DFT-r2SCAN predicts that Al2SnTe (space group I-42d) has a bulk elastic modulus of 47 GPa.
r2SCAN+rVV10 gives orthorhombic thorium diselenide (ThSe2) (space group Pnma) an atomic volume of 25.4 Å3/atom. Measurements on it find a volume of 25.41 Å³/atom (diffraction).
G0W0@r2SCAN gives ZnAl2GeN4 (space group Pmn21) an electron complexity factor (G0W0) of 1, a G₀W₀ conduction-band effective mass in the light-mass direction of 0.26 m_0, a largest principal electron effective mass (G₀W₀) of 0.27 m_0, an assured Fermi surface complexity factor for electrons from G0W0 of 1 and an assured conduction-band density of states effective mass in the G0W0 approximation of 0.26 m_0.
DFT-r2SCAN predicts that TbFe3B2 (space group P6/mmm) has an atomic volume of 11.8 Å3/atom.